Calculated properties

With DFT (PBE), we obtain for wurtzite gallium arsenide (space group P6$_3$mc, no. 186) an atomic volume of 24 Å³/atom. In experiments on GaAs (F-43m), the volume is 22.59 Å³/atom (diffraction).